DFT results

* CO₂ (carbon dioxide) (Pbcn), under 3 GPa: CHGNet 0.3.0+D3(BJ) (machine-learned potential) V/N 11.5 A^3/atom [observed: CO2 (Pa-3) at ambient pressure: volume = 14.82 Å³/atom (150 K, diffraction)]
* Sn₃ZnS₄ (R3̄m): PET-MAD-S 1.6 (machine-learned potential) formation enthalpy -0.46 eV atom⁻¹
* InGa₃PSb₃ (Amm2): r²SCAN strong-absorption onset (α = 10 μm⁻¹) 1.633 eV, power reflection coefficient at 589 nm 41.15 %, real part of the complex refractive index at 589 nm 4.261, real part of the complex refractive index at 193 nm 0.918, extinction coefficient at 193 nm 2.400
* Hf₂Ge (I4/mcm), +1.6% biaxial strain parallel to (110): SevenNet-l3i5 (machine-learned potential) V/N 19.8 A^3/atom
* Na₃ScCl₆ (R3̄), same cell size and shape as Na₃LuCl₆: PBEsol elastic stiffness constant C33 35.78 GPa, elastic stiffness constant C44 11.30 GPa, Poisson's ratio (Voigt–Reuss–Hill average) 0.273, isotropic aggregate V_P 3.852 km s⁻¹, aggregate shear-wave velocity V_S 2.151 km s⁻¹, θ_D^el 241.8 K
* Sn₂TiS₄Se₂ (P3m1): r²SCANh calculated E_g (direct) 1.094 eV
* Sr₄Pd₂Au (R3̄m): PBEsol formation enthalpy -0.48 eV atom⁻¹
* Sr₂Sc₂O₅ (P4/mmm), -3% strain along [100], no Poisson relaxation: LDA harmonic mean of the directional hole effective masses 1.143 mₑ
* SrMnWO6 (P312): DSH net magnetization 0.33 μB per atom
* Co₃Cu₃Sb₂ (Amm2): vdW-DF2 N(E) within ~0.2 eV of E_F 0.885 states/eV per atom, spin polarization near E_F -38.99 %, highest spin moment of any atom 1.039 μ_B
* SrSnSe₂ (Pmc2₁): PBEsol θ_D^el 208.7 K
* La₂Y₂PtCu₃ (Cm): r²SCAN+SOC N(E) within ~0.4 eV of E_F 0.803 states/eV per atom
* Sr₃Ir (P6₃22): MACE-MPA-0 (machine-learned potential) lowest zone-center optical phonon frequency (negative if imaginary) 53.60 cm⁻¹
* CoPd (Pmma), +3% biaxial strain in the (001) plane: MEAM (force field) ΔE vs. the undeformed cell 36.80 meV atom⁻¹, ⟨σ_∥⟩ (tension positive) 13.99 GPa
* TaW2Re4 (I4mm): PBEsol formation enthalpy 0.07 eV atom⁻¹
* PbVS₃ (Cmc2₁): PBEsol+DMFT largest screened d-shell local moment in the paramagnetic phase 0.924 μ_B, instantaneous d-shell moment (maximum over sites) 1.844 μ_B